BEEF-vdW run on bismuth telluride chloride [P6₃mc] finished: calculated band gap = 1.45 eV; vs measured: band gap = 0.7 eV (polar hexagonal layered, optical spectroscopy)
DFT (PBE) run on hexagonal perovskite Ba₅Ta₄O₁₅ finished: calculated band gap = 3.15 eV; vs measured: optical gap = 4.06 eV (undoped)
AM05 run on vuorelainenite (MnV₂O₄) finished: calculated band gap = 0.00 eV
LC-ωPBE run on Na₂MnGe₂Se₆ [I4/mcm], on the r2SCAN+rVV10 structure finished: calculated band gap = 7.09 eV; vs measured: optical gap = 1.93 eV (an indirect gap, at an unstated temperature, by UV-vis-NIR spectroscopy)
RPBE run on cadmium tetraphosphide [P2₁/c] finished: calculated band gap = 0.70 eV; vs measured: band gap = 0.91 eV
revTPSS run on Cd₂Re₂O₇ (cadmium rhenium oxide) [Fd3̄m] finished: calculated band gap = 0.00 eV; vs measured: band gap = 0 eV (pyrochlore, a metal, no gap)
optB86b-vdW run on alpha-germanium finished: calculated band gap = 0.00 eV
HSE06, corrected for spin-orbit coupling run on Ba₆BiB₃S₁₂ [P2₁/c] finished: calculated band gap = 3.11 eV
HSE06, corrected for spin-orbit coupling run on cubic magnesium stannide finished: calculated band gap = 0.00 eV; vs measured: band gap = 0.21 eV (antifluorite, 298 K)
PBE0 run on bismuth tantalate [Pnna] finished: calculated band gap = 5.28 eV; vs measured: BiTaO4 (phase not stated): band gap = 2.7 eV
r2SCAN+rVV10 run on TeI4 [I41/amd] finished: calculated band gap = 1.75 eV
r2SCAN+D3 run on Zn2Te3O8 [C2/c] finished: calculated band gap = 3.81 eV; vs measured: band gap = 3.75 eV (single crystal, optical absorption)
HSEsol run on argutite (germania) finished: calculated band gap = 4.04 eV; vs measured: optical gap = 5.35 eV (rutile, direct-allowed transition)
CAM-B3LYP run on chalcopyrite AgInS2 [I-42d], on the r2SCAN structure finished: calculated band gap = 4.06 eV; vs measured: band gap = 1.9 eV (chalcopyrite, 298 K, low-temperature form)
PBE0 run on rhodium silicide [P2₁/c] finished: calculated band gap = 0.29 eV
revPBE run on Ba₃Er₂P₄S₁₆ [Pbcn] (remark: 4f levels left out) finished: calculated band gap = 2.50 eV